AsTi [P6₃/mmc] was studied in SCAN, where its density of states within about 0.2 eV of the Fermi level equals 0.459 states/eV per atom.

ordered ZnS₀.₂₅Se₀.₂₅Te₀.₅ [Pm] was studied in SevenNet-0 (machine-learned potential), where its shear modulus (Hill average) equals 13.62 GPa, its Young's modulus (Hill average) equals 37.42 GPa, its Poisson's ratio (Hill average) equals 0.373, its longitudinal speed of sound in a polycrystal equals 3.641 km/s, its transverse speed of sound in a polycrystal equals 1.638 km/s and its elastic Debye temperature equals 186.5 K.

Within DFT (PBE), Mg₂NaO₁₀Ta₃ [P4/mmm] is found to have a volume of 14.2 Å³/atom.

Within DFT (PBEsol), ordered Mg₀.₅Zn₀.₅O [P3m1] (remark: without LO-TO splitting) is found to have a top optical phonon of 642 cm-1.

A 2D sheet of CrGeTe₃ was studied in DFT (PBEsol), where its ionization energy equals 4.87 eV.

ilmenite-type CaO₃Sn (+1% uniaxial strain along [0001], other dimensions held) was studied in HSE06@PBE, where its calculated band gap equals 4.69 eV. When unstrained CaO3Sn (R-3) is measured, the band gap is 4.4 eV (powder, optical absorption).

Ag2CoSn [Fm-3m] was studied in r2SCAN meta-GGA, where its net moment equals 0.46 μB/atom.

Within DFT (PBE), Al₁₀MoNi [P312] (-1% biaxial strain in the (0001) plane) is found to have a strain normal to the (0001) plane of 1.023 %.

ordered MoS₁.₇₅Se₀.₂₅ [P3m1] (at 4 GPa) was studied in PBE+D3(BJ), where its calculated smallest direct gap equals 1.399 eV.

NbO₅W [I4mm] was studied in r2SCAN meta-GGA (remark: doubtful: it includes the strain energy of another functional's geometry), where its energy of formation equals -2.28 eV/atom.

AgCl₂Li [Pmn2₁] was studied in SevenNet-0 (machine-learned potential), where its energy of formation equals -1.20 eV/atom.

ordered Al₀.₇₅In₀.₂₅ [Pm-3m] (+0.75% biaxial strain in the (111) plane) was studied in MACE-MPA-0 (machine-learned potential), where its volume equals 19.0 Å³/atom.